Simulation summary

[rev-vdW-DF2] MnTiO2Br2 (Pmm2): distance from Br to its farthest first-shell neighbor = 2.603 Å
[GGA-PBE] PbGe₂SiO₈ (P2), fixed SnGe₂SiO₈ cell (remark: without LO-TO splitting): ω_max(Γ) = 836 cm-1
[PET-OMAD-S (machine-learned potential)] Mo₂Nb (I4/mmm): volume per atom = 16.0 Å^3/atom
[SevenNet-l3i5 (machine-learned potential)] Tl₂CO (P3m1): lowest ω_opt(Γ) (< 0 if imaginary) = 45.02 cm-1
[GGA-PBEsol] Ag₂KCl₃ (Immm) (remark: doubtful): directional harmonic mean hole mass ⟨1/m_h*⟩⁻¹ = 0.865 mₑ
[PET-OMat-S (machine-learned potential)] La2BiAlO6 (P4/mmm) (remark: without LO-TO splitting): ω_max(Γ) = 774 cm-1
[r²SCAN] Hf₃GeO₈ (P-43m) (remark: without LO-TO splitting): ω_max(Γ) = 761 cm-1
[PET-OMAD-S (machine-learned potential)] AlGa₂PAs₂ (Cm), -2% isotropic strain within the (001) plane: volume per atom = 21.4 Å^3/atom
[GGA-PBEsol] WSSe, sheet, -1.2% biaxial strain in its plane (remark: without LO-TO splitting): ω_max(Γ) = 423 cm-1
[GGA-PBEsol] SnSi₄C₃Ge₂ (P3m1): heat of formation = 0.05 eV per atom
[GGA-PBEsol] Cd₈PdV₃ (P4/mmm) (remark: not the ground state): DOS near E_F (about ±0.4 eV) = 0.845 states/eV per atom, spin polarization near the Fermi level = 26.45 %, maximum local spin moment = 2.418 μ_B
[GW (G0W0 from PBEsol)] ordered Mg₀.₂₅Zn₀.₇₅O (P3m1), +1% isotropic strain within the (0001) plane: calculated smallest valence-to-conduction band gap at the same k-point = 2.531 eV; vs experiment: Mg0.25Zn0.75O (alloy, wurtzite, P63mc): band gap 3.8 eV (film, 300 K, optical absorption)
[GGA-PBEsol] Ga2PAs (Pmn21) (remark: without LO-TO splitting): ω_max(Γ) = 362 cm-1
[LAK] NiIrSi₄ (P4/mmm): heat of formation = -0.36 eV per atom
[r²SCAN+SOC] ordered In₀.₈Ga₀.₂Bi (R3m), +2.25% equibiaxial strain in (0001), other strain components zero (remark: doubtful): DOS near E_F (about ±0.2 eV) = 0.141 states/eV per atom
[GGA-PBE] NbW6 (C2/m), +3% biaxial strain in the (001) plane: distance from Nb to its farthest first-shell neighbor = 2.864 Å, ε_zz (z normal to the (001) plane) = -2.260 %
[GGA-PBE] hexagonal lithium antimonide (P6₃/mmc): heat of formation = -0.64 eV per atom
[r²SCAN] ordered Mg₀.₅Zn₀.₅O (P4/mmm), +2% isotropic strain within the (001) plane: E_strained − E_unstrained = 6.242 meV per atom, mean in-plane normal stress in the tension-positive convention = 5.154 GPa
[GGA-PBE] InBN₂ (P-4m2): elastic modulus C13 = 140.3 GPa, elastic modulus C33 = 403.6 GPa, elastic modulus C44 = 112.2 GPa, isotropic Poisson ratio (VRH) = 0.273, longitudinal acoustic velocity (polycrystalline average) = 7.475 km s⁻¹, transverse wave speed c_T in a polycrystalline solid = 4.179 km s⁻¹
[HSE06@PBE] AgRb₂I₃ (P-3m1): calculated smallest valence-to-conduction band gap at the same k-point = 3.538 eV
[LDA] Hf2ZrSiO8 (Pmm2): calculated electronic band gap = 1.89 eV
[PBE+D3(BJ)] Sn₂SO, free-standing 2D crystal, biaxial in-plane strain ε = +2% (remark: doubtful): electron affinity = 3.40 eV
[r²SCAN] Al₂NiCo (P2₁), -1% [100] uniaxial strain: distance from Al to its farthest first-shell neighbor = 2.875 Å, mean transverse strain ε_trans = 0.271 %
[r²SCAN] NaBiS2 (R-3m): heat of formation = -0.90 eV per atom